First-principles data

cubic AgCuPdAl (No. 216); DFT-PBEsol; V/N: 14.1 Å³ per atom
tetragonal Fe₅Pt₂Ni₃ (No. 123), +1% biaxial strain in the (001) plane; PET-OMat-S (machine-learned potential); V/N: 12.3 Å³ per atom
KCdCO3F (P-6m2); SevenNet-0+D3(BJ) (machine-learned potential); V/N: 14.2 Å³ per atom [experiment: volume = 14.44 Å³/atom (293 K, diffraction)]
Ruddlesden–Popper Li₂SrNb₂O₇ (No. 139); DFT (LDA); V/N: 11.4 Å³ per atom [experiment: volume = 11.76 Å³/atom (diffraction)]
NiAg (R-3m), +1% biaxial strain in the (11-20) plane; SevenNet-l3i5 (machine-learned potential); V/N: 14.9 Å³ per atom
monoclinic ordered In₀.₁Ga₀.₁Al₀.₈As (No. 8), +1% biaxial strain in the (100) plane; DFT-PBE; V/N: 24.5 Å³ per atom
IrCu7 (P4/mmm), -0.75% uniaxial strain along [110]; DFT-PBEsol; V/N: 11.8 Å³ per atom
InGaAl2O6 (R3), -1% uniaxial strain along [0001]; PET-OMAD-S (machine-learned potential); V/N: 9.8 Å³ per atom
AlB2-type yttrium diboride (No. 191), -0.75% uniaxial strain along [1-100]; DFT (LDA); V/N: 11.5 Å³ per atom [experiment: unstrained YB2 (P6/mmm): volume = 11.98 Å³/atom (diffraction)]
rhombohedral sodium hexafluorophosphate (No. 148); DFT-PBEsol (remark: doubtful); V/N: 13.2 Å³ per atom [experiment: NaPF6 (Fm-3m): volume = 13.79 Å³/atom (diffraction)]
tetragonal scandium oxide chloride (No. 129); DFT-PBEsol; V/N: 16.4 Å³ per atom
orthorhombic BaAl₂Si₂ (No. 62); PET-OMAD-S (machine-learned potential); V/N: 22.8 Å³ per atom [experiment: volume = 23.17 Å³/atom (90 K, diffraction)]
hexagonal Ta₂Nb₂VMoN₆ (No. 174), +3% uniaxial strain along [0001]; DFT-r2SCAN; V/N: 11.2 Å³ per atom
YAlAs2 (P4/mmm); DFT-PBEsol; V/N: 21.8 Å³ per atom
columbium; rev-vdW-DF2; V/N: 18.0 Å³ per atom [experiment: volume = 17.98 Å³/atom (diffraction)]
tetragonal FeRu (No. 123); RPBE (remark: doubtful); V/N: 12.4 Å³ per atom
trigonal ordered MoS₁.₅Se₀.₅ (No. 156), -0.5% uniaxial strain along [1-100]; PBE+D3(BJ); V/N: 17.8 Å³ per atom
AlB3N4 (Imm2), at 4 GPa; GFN1-xTB (tight binding); V/N: 9.6 Å³ per atom
lithium fluoride; DFT-PBEsol; V/N: 8.0 Å³ per atom [experiment: volume = 8.17 Å³/atom (diffraction)]
paraelectric SbSI (Pnma), +1.2% uniaxial strain along [010]; rev-vdW-DF2; V/N: 30.2 Å³ per atom [experiment: unstrained SbSI (Pnma): volume = 29.73 Å³/atom (diffraction)]
trigonal ordered Mg₀.₂₅Zn₀.₇₅S (No. 156), +0.75% biaxial strain in the (0001) plane; PET-OMat-S (machine-learned potential); V/N: 21.1 Å³ per atom
tetragonal Sc₂PBr (No. 123); PET-MAD-S 1.6 (machine-learned potential); V/N: 18.7 Å³ per atom
rhombohedral Zn₂GaSc₃O₈ (No. 166); WC; V/N: 11.5 Å³ per atom
gallium mononitride; DFT-PBE; V/N: 11.8 Å³ per atom [experiment: volume = 11.52 Å³/atom (diffraction)]